When BaMn2As2 (I4/mmm) (-0.5% isotropic strain within the (001) plane) is calculated with DFT-PBEsol, the largest atomic spin magnetic moment is 3.180 μB, the elastic strain energy is 0.378 meV atom⁻¹ and the average in-plane normal stress (+ tensile, − compressive) is -0.489 GPa. As measured, unstrained BaMn2As2 (ThCr2Si2 type, I4/mmm) has an ordered moment of 3.9 μB (for Mn).